{"compound": "CoAgCuAl", "space_group": "#119", "method": "r2SCAN+rVV10", "DOS near EF (about ±0.4 eV) [states/eV per atom]": 0.400, "largest atomic spin magnetic moment [μB]": 1.782}
{"compound": "InYAlN3", "space_group": "#4", "method": "RPBE", "remark": "doubtful: it includes the strain energy of another functional's geometry", "formation enthalpy [eV/atom]": -0.74}
{"compound": "SnSi4C5", "space_group": "#160", "system": "+0.8% uniaxial deformation along [0001]", "method": "PBE", "avg. transverse strain εT [%]": -0.082}
{"compound": "In2YAlN4", "space_group": "#156", "system": "+1.5% equibiaxial strain in (0001)", "method": "PET-OMAD-S (machine-learned potential)", "cell volume per atom [Å³ per atom]": 15.0}
{"compound": "body-centered cubic gold", "method": "EAM (force field)", "elastic tensor component C11 [GPa]": 148.7, "elastic tensor component C12 [GPa]": 156.7, "elastic tensor component C44 [GPa]": 53.32}
{"compound": "Mo2SSe2Te", "space_group": "#11", "system": "+1.2% equibiaxial strain in (001)", "method": "HSE06@PBE", "calculated min. direct gap [eV]": 1.750}
{"compound": "LiTi2Ni6O13", "space_group": "#148", "method": "PBE+U", "a-axis lattice constant [angstrom]": 7.705, "lattice constant c [angstrom]": 13.81}
{"compound": "2H-aluminium nitride", "method": "AM05", "cell volume per atom [Å³ per atom]": 10.5, "measured": "volume 10.43 Å³/atom (diffraction)"}
{"compound": "SnZrO3", "space_group": "Pm-3m", "system": "on the lattice of PbZrO3", "method": "PBEsol", "directionally averaged hole effective mass (harmonic mean) [m0]": 0.382, "G_VRH [GPa]": 75.72, "E_Hill [GPa]": 197.0, "elastic tensor component C11 [GPa]": 316.1, "elastic tensor component C12 [GPa]": 89.51}
{"compound": "Ge2COS", "space_group": "#9", "method": "MS2", "directionally averaged hole effective mass (harmonic mean) [m0]": 1.613}
{"compound": "VPtTe4", "space_group": "#10", "system": "-1.2% equibiaxial strain in (001)", "method": "PBEsol", "cell volume per atom [Å³ per atom]": 24.6}
{"compound": "Cu2Al3", "space_group": "Immm", "system": "+1.6% uniaxial strain along [100], other dimensions held", "method": "EAM (force field)", "ΔE vs. the undeformed cell [meV atom⁻¹]": 3.450, "uniaxial tensile stress (negative in compression) [GPa]": 5.156}
{"compound": "RbCaBr2I", "space_group": "#51", "method": "PBE", "a-axis lattice constant [angstrom]": 8.457, "b [angstrom]": 5.705, "lattice constant c [angstrom]": 8.494, "density [g/cm^3]": 3.341, "⟨dNN⟩ [angstrom]": 3.082, "minimum first-shell coordination distance d_min of Rb [angstrom]": 3.697}
{"compound": "TaNbMo2", "space_group": "#47", "method": "PBEsol", "longest Nb–neighbour distance in the first coordination sphere [angstrom]": 2.792}
{"compound": "Al3B5N8", "space_group": "#6", "method": "LDA", "calculated E_gap [eV]": 1.41}
{"compound": "Ge3Si", "space_group": "#156", "system": "-4.5% (0001) biaxial strain, out-of-plane dimension fixed", "method": "Tersoff (force field)", "ΔE vs. the undeformed cell [meV atom⁻¹]": 63.06, "average in-plane stress (tensile positive) [GPa]": -11.29}
{"compound": "Ru2PtNiGe4", "space_group": "#6", "system": "+0.8% equibiaxial strain in (001)", "method": "PBE", "longest Ge–neighbour distance in the first coordination sphere [angstrom]": 2.922, "εzz (z normal to the (001) plane) [%]": -0.780}
{"compound": "gallium monophosphide", "space_group": "#166", "system": "+1% equibiaxial strain in (11-20)", "method": "PBEsol", "lattice constant c [angstrom]": 19.26, "density [g/cm^3]": 4.079, "⟨dNN⟩ [angstrom]": 2.296, "minimum first-shell coordination distance d_min of Ga [angstrom]": 2.377, "longest Ga–neighbour distance in the first coordination sphere [angstrom]": 2.473, "εzz (z normal to the (11-20) plane) [%]": -0.470, "measured": "unstrained GaP (cubic -43m, F-43m): density 4130 kg/m³"}
{"compound": "ScNbSi2", "space_group": "#26", "system": "-0.5% equibiaxial strain in (001)", "method": "LDA", "DOS near EF (about ±0.2 eV) [states/eV per atom]": 0.267}
{"compound": "Cd5ZnSSe5", "space_group": "Pm", "method": "PBEsol", "remark": "doubtful: it includes the strain energy of another functional's geometry", "formation enthalpy [eV/atom]": -0.56}
{"compound": "BaAlGa", "space_group": "#187", "method": "vdW-DF2", "DOS near EF (about ±0.2 eV) [states/eV per atom]": 0.664, "average vF [10⁵ m/s]": 3.011, "G_VRH [GPa]": 22.35, "E_Hill [GPa]": 54.18, "elastic tensor component C11 [GPa]": 67.89, "elastic tensor component C12 [GPa]": 18.03}
{"compound": "PbB2SnO6", "space_group": "#148", "method": "PBEsol", "cell volume per atom [Å³ per atom]": 12.1}
{"compound": "double perovskite Nd2NiRuO6", "method": "PBE+U", "a-axis lattice constant [angstrom]": 5.449, "b [angstrom]": 5.805, "lattice constant c [angstrom]": 9.453, "β (conventional cell) [deg]": 124.8, "measured": "a = 5.43, b = 5.679 Å (powder XRD, on the paper's own axes)"}
{"compound": "W3Mo5N8", "space_group": "#187", "system": "under 10 GPa pressure", "method": "r2SCAN", "cell volume per atom [Å³ per atom]": 9.8}
{"compound": "FeCo2NiB2", "space_group": "#42", "system": "-3% (100) biaxial strain, out-of-plane dimension fixed", "method": "PBEsol", "⟨dNN⟩ [angstrom]": 2.063, "minimum first-shell coordination distance d_min of B [angstrom]": 2.055, "longest B–neighbour distance in the first coordination sphere [angstrom]": 2.080}
{"compound": "GeSiO4", "space_group": "#5", "system": "under 12 GPa pressure", "method": "MACE-MPA-0 (machine-learned potential)", "cell volume per atom [Å³ per atom]": 12.3}
{"compound": "bcc elemental tin", "system": "under 0.5 GPa pressure", "method": "WC", "cell volume per atom [Å³ per atom]": 26.0, "measured": "Sn (I41/amd) at ambient pressure: volume 27.06 Å³/atom (298 K, diffraction)"}
{"compound": "Ta2Nb2MoRuN6", "space_group": "#174", "method": "r2SCAN", "density [g/cm^3]": 10.14, "⟨dNN⟩ [angstrom]": 2.059, "a-axis lattice constant [angstrom]": 5.179, "lattice constant c [angstrom]": 5.846, "average of the 6 shortest interatomic distances from the Ru site [angstrom]": 2.195}
{"compound": "half-Heusler HfPtGe", "method": "PBE", "remark": "without LO-TO splitting", "highest phonon wavenumber at q = 0 (without LO–TO splitting) [cm⁻¹]": 177}
{"compound": "Li2BiNbO6", "space_group": "#146", "method": "PBEsol", "average electron effective mass [m0]": 0.80}
{"compound": "InGaAl4Sb6", "space_group": "#156", "method": "PET-OMat-S (machine-learned potential)", "lowest zone-centre optic mode frequency (negative when imaginary) [cm⁻¹]": 26.42}
{"compound": "NbMoSe2Te2", "system": "ultrathin sheet, biaxial in-plane strain ε = +1.5%", "method": "r2SCAN+rVV10", "DOS near EF (about ±0.2 eV) [states/eV per atom]": 0.436}